Within HSE06, ZrCuAl in P-6m2, no. 187 is found to have a volume per atom of 16.9 Å^3/atom. Within CAM-B3LYP, InGa2BSb3P in Cm, no. 8 (under biaxial strain of +2% in the (010) plane) (remark: doubtful: the cell isn't fully relaxed) is found to have a strain energy of 10.49 meV/atom and a mean biaxial stress (tension positive) of 3.216 GPa. Y2Pt6B in Fm-3m, no. 225 was studied in optB86b-vdW (remark: doubtful: it includes the strain energy of another functional's geometry), where its formation energy per atom equals -0.99 eV per atom. Within SevenNet-0 (machine-learned potential), RbAcS2 in P63/mmc, no. 194 is found to have a G_VRH of 16.14 GPa, an E_Hill of 39.72 GPa, an elastic constant C11 of 55.60 GPa, an elastic constant C12 of 15.99 GPa, an elastic constant C13 of 10.53 GPa and an elastic constant C33 of 39.84 GPa. Within B3LYP, ordered Mg0.5Zn0.5O in P4/mmm, no. 123 is found to have a calculated bandgap energy of 3.84 eV. When Mg0.5Zn0.5O (alloy, P63mc) is measured, the band gap is 4.5 eV (film). Within RS-DDH, Al3GaS4Se2 in Cm, no. 8 (at the lattice parameters of Al3InS4Se2) is found to have a calculated bandgap energy of 3.72 eV. Ta5V in Cmmm, no. 65 (under biaxial strain of +2.25% in the (010) plane) was studied in SevenNet-l3i5 (machine-learned potential), where its min. optical phonon freq. at Γ (imag. as negative) equals 70.96 cm-1. YAgGa in P63/mmc, no. 194 was studied in r²SCAN, where its average DOS within approximately ±0.2 eV of the Fermi level equals 0.492 states/eV per atom, its polarization-averaged intraband plasma energy equals 5.003 eV, its in-plane Drude plasma frequency equals 4.001 eV, its Drude ħω_p (c-axis component) equals 6.564 eV, its mean ρ_0 × λ over crystal directions equals 13.45 10⁻¹⁶ Ω m² and its ρ_0λ within the basal plane equals 21.55 10⁻¹⁶ Ω m². Within PET-OMat-S+D3(BJ) (machine-learned potential), Ba3Se2Te in P-3m1, no. 164 (remark: without LO-TO splitting) is found to have a top zone-centre optical mode of 148 cm-1. Within PBEsol, Ag2Al2STeSe2 in C2 (-0.5% biaxial strain in the (001) plane) is found to have a min. optical phonon freq. at Γ (imag. as negative) of 26.76 cm-1. BaLaAg2Sn2 in P-3m1, no. 164 was studied in MACE-MPA-0 (machine-learned potential), where its G_VRH equals 22.73 GPa, its E_Hill equals 56.71 GPa, its elastic constant C11 equals 86.20 GPa, its elastic constant C12 equals 26.63 GPa, its elastic constant C13 equals 23.37 GPa and its elastic constant C33 equals 40.86 GPa. Within r²SCAN, La2Zn3Hg3Si2 in C2, no. 5 is found to have a volume per atom of 21.0 Å^3/atom. Within HSE03+SOC, Cd2GeSiP4 in I-4, no. 82 (at the lattice parameters of Cd2GeSiAs4) is found to have a calculated bandgap energy of 1.19 eV. IrSbAs in P21/c, no. 14 was studied in optB88-vdW, where its calculated bandgap energy equals 0.74 eV. When IrSbAs (phase not stated) is measured, the band gap is 0.4 eV (ceramic, thermal gap, approximate, from data up to 800 K, resistivity vs temperature). CsKClI in R3m was studied in PET-OMAD-S (machine-learned potential), where its volume per atom equals 41.6 Å^3/atom. BePb2S3 in Immm, no. 71 was studied in r²SCAN (remark: without LO-TO splitting), where its top zone-centre optical mode equals 299 cm-1. Ti2In in Cmcm (-2.25% biaxial strain in the (001) plane, other dimensions held) was studied in PET-OMat-S (machine-learned potential) (remark: without LO-TO splitting), where its top zone-centre optical mode equals 284 cm-1. Within vdW-DF-cx, HgSc2SeTe3 in P1, no. 1 is found to have a formation energy per atom of -0.81 eV per atom. Mg2OsRuO8 in P2, no. 3 was studied in HSE06, where its maximum local spin moment equals 1.543 Bohr magnetons and its enthalpy of mixing ΔH_mix from the P2/c end members MgRuO4 and MgOsO4 equals -133.4 meV/atom. Within LC-ωPBE, Cd6S5Te in P3m1, no. 156 is found to have a calculated bandgap energy of 5.34 eV. TiSiC2 in P63mc, no. 186 (under an applied pressure of 5 GPa) was studied in PBEsol, where its calculated bandgap energy equals 0.96 eV. In2Al4P3Sb3 in P3m1, no. 156 was studied in PET-OMAD-S (machine-learned potential), where its formation energy per atom equals -0.21 eV per atom. Within HISS, B-type Sc2O3 in C2/m, no. 12 (-1.5% uniaxial strain parallel to [001]) is found to have a calculated bandgap energy of 6.11 eV. In the lab, unstrained Sc2O3 (Ia-3) shows a band gap of 5.7 eV. Within r²SCAN+rVV10, AgMnInTe3 in P1 (-1.5% biaxial strain in the (100) plane) is found to have a net magnetization of 0.00 μ_B/atom. Within r²SCAN, Ta2Nb2Pt in Cm (+1.2% uniaxial strain along [010]) is found to have a min. optical phonon freq. at Γ (imag. as negative) of 97.94 cm-1. K2Pd3Se4 in Fmmm, no. 69 was studied in rMS-RPBEl (remark: doubtful), where its hole effective mass (harmonic mean over directions) equals 1.613 m0. Sr2AgAuPSb in Cm was studied in r²SCAN+D4, where its volume per atom equals 25.6 Å^3/atom. Within LDA, RhNi3Al4 in Im-3m, no. 229 is found to have a formation energy per atom of -0.76 eV per atom. Within MACE-MPA-0 (machine-learned potential), Ti3WIr2 in P4/mmm, no. 123 is found to have a volume per atom of 15.3 Å^3/atom. Within LDA (VWN), Ta2WRh in Fm-3m, no. 225 is found to have an average DOS within approximately ±0.2 eV of the Fermi level of 0.931 states/eV per atom and an avg. Fermi velocity v_F of 3.572 10⁵ m/s. CdSiAs2 in P-4m2 was studied in r²SCAN, where its min. optical phonon freq. at Γ (imag. as negative) equals 54.60 cm-1, its average κ_L at room temperature equals 10.43 W/mK, its κ_L perpendicular to c at room temperature equals 11.99 W/mK, its lattice thermal conductivity κ_L along c at room temperature equals 7.313 W/mK and its κ_l,avg (300 K, no isotope scattering) equals 10.68 W/mK. Tl2SrPbBr6 in R3, no. 146 was studied in LDA, where its volume per atom equals 35.5 Å^3/atom.